formula, space group, case, functional, result, lab value
Li2 O6 Ti1 V2, "C2/m, No. 12", -, r2SCAN+U, largest site-resolved magnetic moment 1.47 Bohr magnetons; μ_0M_s 0.00 T; energy by which FM order is favored over the best competing order -25 meV per magnetic atom, -
Ca5 Cu1 Pb3(0001), "P6₃/mcm, No. 193", -, r²SCAN, γ_surf 0.6 J m-2, -
Al1 Cd1 Li1 Te3, "Cm, No. 8", -, HSE06, formation energy per atom -0.8 eV/atom, -
I3 Te1 Tl1, "P1, No. 1", -, r2SCAN+rVV10, formation energy per atom -0.3 eV/atom, -
Ag1 Hf2(107), "I4/mmm, No. 139", -, r²SCAN, workfunction 3.9 eV, -
Ga3 Ir1 Y2, "Cm, No. 8", -, "r2SCAN, from the Fermi surface", ⟨ħω_p⟩ 3.84 eV, -
Ni7 O12 Y1, "Im3̄, No. 204", -, r²SCAN, volumetric mass density 6.29 g/cm3; E_coh 4.93 eV/atom; DOS at E_F 0.16 per eV per atom, -
Al1 Li1 Te2, "I4̄2d, No. 122", "temperature: 300, mass of: Li, mass: 64.0", "Boltzmann equation in r2SCAN+rVV10, with Li's mass set to 64", "relative coherence contribution to the lattice thermal conductivity at 300 K (BTE, r2SCAN, one element's mass changed) 2.20 %; four-phonon contribution to the total scattering rate of heat-carrying phonons at 300 K with one element's mass modified (BTE, r2SCAN) 14.4 %; Λ_50 at 300 K (phonon BTE, r2SCAN, mass of one element changed) 79.4 nm; lattice thermal conductivity along the a axis at 300 K from the Boltzmann transport equation in r2SCAN with the atomic mass of one element changed 3.42 W/mK; b-axis lattice thermal conductivity at 300 K (BTE, r2SCAN) with the atomic mass of one element changed 3.42 W/mK; c-axis lattice thermal conductivity at 300 K from the Boltzmann transport equation in r2SCAN with the atomic mass of one element altered 4.08 W/mK", -
monoclinic GeAs, "C2/m, No. 12", -, r2SCAN+rVV10, total magnetic moment per atom 0.0 Bohr magnetons per atom, -
rhombohedral PbNb₂O₆, "R3m, No. 160", -, HSE06, cell volume per atom 14 Å³ per atom, volume 13.62 Å³/atom (diffraction)
fcc Y, -, -, r²SCAN, formation energy per atom 0.1 eV/atom, -
Ca2 Nb2 O7(021), "C2/m, No. 12", -, r²SCAN, γ_surf 0.8 J m-2, -